Computed values

compound, symmetry, system, functional, remark, atomic volume [Å³/atom], expt.
V2Cu, Fmmm, -, DFT (PBEsol), -, 12.4, -
rhombohedral SnHg2Zn2Se5, "R3m, No. 160", -, r2SCAN meta-GGA, -, 27.9, -
beta-magnesium molybdate, -, uniaxial strain ε = +1.5% along [100], r2SCAN meta-GGA, -, 13.4, "unstrained MgMoO4 (C2/m): volume 13.23 Å³/atom (293 K, diffraction)"
tetragonal FePb2TaO6, "I4/m, No. 87", -, r2SCAN meta-GGA, not the ground state, 12.8, -
rhombohedral Ga6AlAs6Sb, "R3m, No. 160", under biaxial strain of -1.5% in the (11-20) plane, r2SCAN meta-GGA, -, 23.1, -
tetragonal Nb2Mo5, "I4/mmm, No. 139", -, DFT (PBEsol), -, 15.9, -
tetragonal Rb2MgMnF6, "P4/mmm, No. 123", under biaxial strain of +1.5% in the (001) plane, HSE06 hybrid DFT, not the ground state, 14.8, -
titanite-type CaGe2O5, C2/c, -1.2% biaxial strain in the (100) plane, rigid-ion Morse (force field), -, 11.6, unstrained CaGe2O5 (P1): volume 11.28 Å³/atom (diffraction)
tetragonal CuSnSb2, "I-42d, No. 122", at 4.5 GPa, BEEF-vdW, -, 28.8, -
trigonal ordered Si0.5Sn0.5, "P-3m1, No. 164", -, GFN1-xTB (tight binding), -, 27.4, -
Co2Cu4Al, C2/m, -, EAM (force field), doubtful: it relaxed to a cell whose proportions differ from the given one's by over 8%, 12.3, -
triclinic scandium orthotantalate (ScTaO4), "P1, No. 1", -, HSE06 hybrid DFT, -, 11.7, -
carbon dioxide-III, -, -, HSE06+D3, doubtful: two programs disagree under rVV10, 15.2, "CO2 (Pa-3): volume 14.82 Å³/atom (150 K, diffraction)"
cubic HfFeCu4, "F-43m, No. 216", -, DFT (PBEsol), -, 12.9, -
tetragonal CrCo2Ge, "P4/mmm, No. 123", -, DFT (PBEsol), -, 11.5, -
trigonal Zr2TiS4Se2, "P3m1, No. 156", uniaxial strain ε = +3% along [11-20], HSE06+D3, -, 23.3, -
BaSrCeFeO6, F-43m, -, r2SCAN meta-GGA, -, 13.7, -
tetragonal Mo8Co, "I4/mmm, No. 139", -, SevenNet-0 (machine-learned potential), -, 15.4, -
tetragonal Hf2FePtSb2, "I-42d, No. 122", -, r2SCAN meta-GGA, -, 19.9, -
wolframite-type MgWO4, P2/c, -1% uniaxial strain along [010], TM, -, 10.9, unstrained MgWO4 (P2/c): volume 11.00 Å³/atom (diffraction)
cubic perovskite rubidium trichloromanganate, -, -, r2SCAN meta-GGA, -, 25.4, -
cubic Ca2ZnWO6, "Fm-3m, No. 225", -, r2SCAN meta-GGA, -, 12.1, -
monoclinic InGa5Te3Se3, "Cm, No. 8", under biaxial strain of +1% in the (001) plane, r2SCAN+D3(BJ), -, 29.1, -
hexagonal TaTi2C2, "P63/mmc, No. 194", -, DFT (PBEsol), -, 12.5, -